{"formula": "tetragonal RuCu8", "sg": "I4/mmm", "xc": "DFT-LDA", "remark": "doubtful: it includes the strain energy of another functional's geometry", "formation energy [eV per atom]": 0.15}
{"formula": "trigonal Ti5NbC3N3", "sg": "P3m1", "xc": "optB88-vdW", "density of states within about 0.4 eV of the Fermi level [states/eV per atom]": 0.346}
{"formula": "orthorhombic Be2Hg2STe3", "sg": "Pmm2", "xc": "optB86b-vdW", "formation energy [eV per atom]": -0.24}
{"formula": "Na2CdZn3AlGaS8", "sg": "P1", "case": "on the lattice of Ag2CdZn3AlGaS8", "xc": "DFT (PBEsol)", "lowest optical phonon at the zone centre (negative if imaginary) [cm⁻¹]": 46.18, "mean electronic relative permittivity": 5.212, "long-wavelength refractive index (mean over directions)": 2.283}
{"formula": "tetragonal ZrAg2Au", "sg": "I4/mmm", "xc": "DFT (PBEsol)", "elastic constant C13 [GPa]": 128.7, "elastic constant C33 [GPa]": 161.1, "elastic constant C44 [GPa]": 76.60, "Poisson's ratio (Hill average)": 0.363, "longitudinal speed of sound in a polycrystal [km/s]": 4.121, "transverse speed of sound in a polycrystal [km/s]": 1.913}
{"formula": "tetragonal Ba2IrAgC", "sg": "P4/mmm", "xc": "SOGGA", "volume [Å³ per atom]": 25.3}
{"formula": "orthorhombic ScAu4In", "sg": "Cmmm", "xc": "PET-OMat-S (machine-learned potential)", "shear modulus (Hill average) [GPa]": 32.13, "Young's modulus (Hill average) [GPa]": 87.80, "Poisson's ratio (Hill average)": 0.366, "longitudinal speed of sound in a polycrystal [km/s]": 3.319, "transverse speed of sound in a polycrystal [km/s]": 1.523, "elastic Debye temperature [K]": 191.7}
{"formula": "trigonal Al3P2As", "sg": "P3m1", "xc": "DFT (r2SCAN)", "formation energy [eV per atom]": -0.70}
{"formula": "cubic NbV2", "sg": "Fd-3m", "xc": "hybrid DFT (HSE06)", "formation energy [eV per atom]": -0.09}
{"formula": "tetragonal CoSi2", "sg": "I4/mcm", "case": "pressure: 4.5 GPa", "xc": "hybrid DFT (HSE06)", "lowest optical phonon at the zone centre (negative if imaginary) [cm⁻¹]": 204.1}
{"formula": "cubic BaRaCaSeO6", "sg": "F-43m", "xc": "PBEsol+D3(BJ)", "lowest optical phonon at the zone centre (negative if imaginary) [cm⁻¹]": 109.9, "mean electronic relative permittivity": 4.279, "long-wavelength refractive index (mean over directions)": 2.069, "birefringence (extraordinary less ordinary index)": 0.000}
{"formula": "monoclinic Cd2Hg2SSe2Te", "sg": "C2", "xc": "DFT (r2SCAN)", "formation energy [eV per atom]": -0.47}
{"formula": "La6Al3ZnCd2", "sg": "Cmmm", "xc": "PET-MAD-S 1.6 (machine-learned potential)", "formation energy [eV per atom]": -0.36}
{"formula": "cubic Laves phase ZrCr2", "xc": "SevenNet-l3i5 (machine-learned potential)", "volume [Å³ per atom]": 15.2, "lab value": "volume 15.65 Å³/atom (diffraction)"}
{"formula": "rhombohedral BeZn3S2Se2", "sg": "R3m", "xc": "SG4", "mean electron effective mass [electron masses]": 0.16}
{"formula": "orthorhombic perovskite MgTiO3", "xc": "MACE-MPA-0 (machine-learned potential)", "lowest optical phonon at the zone centre (negative if imaginary) [cm⁻¹]": -174.6}
{"formula": "hexagonal SnSSe", "sg": "P6_3mc", "xc": "optB88-vdW", "volume [Å³ per atom]": 25.4}
{"formula": "trigonal Pd3AgCu2", "sg": "P-3m1", "case": "shear strain of +1.2% between the [11-20] and [0001] directions", "xc": "EAM (force field)", "lowest optical phonon at the zone centre (negative if imaginary) [cm⁻¹]": 41.23}
{"formula": "orthorhombic YNi4Sn", "sg": "Cmmm", "xc": "DFT (r2SCAN)", "remark": "without LO-TO splitting", "highest zone-center phonon frequency [cm⁻¹]": 310}
{"formula": "tetragonal AgHg2AlSe4", "sg": "I-42m", "xc": "DFT (r2SCAN)", "volume [Å³ per atom]": 27.0}
{"formula": "trigonal AgSnGaF6", "sg": "P312", "case": "-3% biaxial (11-20) strain at constant perpendicular cell length", "xc": "HSE03", "calculated band gap [eV]": 3.70}
{"formula": "Au2O3", "sg": "Fdd2", "xc": "PET-OMAD-S (machine-learned potential)", "volume [Å³ per atom]": 13.0, "lab value": "volume 12.95 Å³/atom (diffraction)"}
{"formula": "orthorhombic CdGePAs", "sg": "I2_12_12_1", "xc": "DFT (r2SCAN)", "remark": "without LO-TO splitting", "highest zone-center phonon frequency [cm⁻¹]": 355}
{"formula": "MgAg2SiTe4", "sg": "I-42m", "case": "-3% biaxial strain in the (100) plane, other dimensions held", "xc": "hybrid DFT (HSE06)", "calculated smallest direct gap [eV]": 1.520, "energy relative to the unstrained cell [meV/atom]": 16.98, "mean in-plane stress, positive in tension [GPa]": -3.087}
{"formula": "tetragonal Sc6CoNi3Zn2", "sg": "I4mm", "case": "biaxial ε_∥ = +0.8%, (001) plane", "xc": "DFT (r2SCAN)", "density of states within about 0.4 eV of the Fermi level [states/eV per atom]": 0.640, "energy relative to the unstrained cell [meV/atom]": 1.205, "mean in-plane stress, positive in tension [GPa]": 1.520}
{"formula": "Si5C", "sg": "Imm2", "case": "at 3 GPa", "xc": "DFT (r2SCAN)", "density of states within about 0.2 eV of the Fermi level [states/eV per atom]": 0.050}
{"formula": "Ga3AlP2Sb2", "sg": "Cmm2", "case": "+4.5% uniaxial strain along [001], other dimensions held", "xc": "r2SCAN+rVV10", "energy relative to the unstrained cell [meV/atom]": 16.14, "uniaxial stress, positive in tension [GPa]": 4.683}
{"formula": "half-Heusler LiZnAs", "xc": "hybrid DFT (HSE06)", "calculated band gap [eV]": 1.64, "lab value": "band gap 1.51 eV (300 K, optical absorption edge)"}
{"formula": "hexagonal CaNiCu4", "sg": "P-6m2", "xc": "SevenNet-0 (machine-learned potential)", "formation energy [eV per atom]": -0.13}
{"formula": "SrLa2Ga3", "sg": "P4/mmm", "xc": "hybrid DFT (HSE06)", "bulk modulus [GPa]": 46}
{"formula": "trigonal Ga2Al4N3As3", "sg": "P3m1", "xc": "DFT-LDA", "calculated band gap [eV]": 0.00}
{"formula": "trigonal AlInWO6", "sg": "P312", "case": "biaxial ε_∥ = +1%, (10-10) plane", "xc": "DFT (PBEsol)", "energy relative to the unstrained cell [meV/atom]": 2.602, "mean in-plane stress, positive in tension [GPa]": 3.924}